Computed values

wurtzite ZnTe (P63mc) was studied in LDA, where its mean atomic volume equals 28 Å3/atom. In experiments on ZnTe (P63mc), the volume is 27.59 Å³/atom (diffraction).
Within PET-OMat-S (machine-learned potential), CoNiGeSi (Pm) ((001) biaxial strain, ε = +1%) is found to have a mean atomic volume of 13 Å3/atom.
Cu4In3AlO8 (P2/m) (under uniaxial strain of -1% in the [001] direction) was studied in r²SCAN, where its mean atomic volume equals 13 Å3/atom.
Within vdW-DF-C09, tetradymite-type Sb2SeTe2 (R-3m) is found to have a mean atomic volume of 31 Å3/atom. In experiments on it, the volume is 30.32 Å³/atom (302 K, diffraction).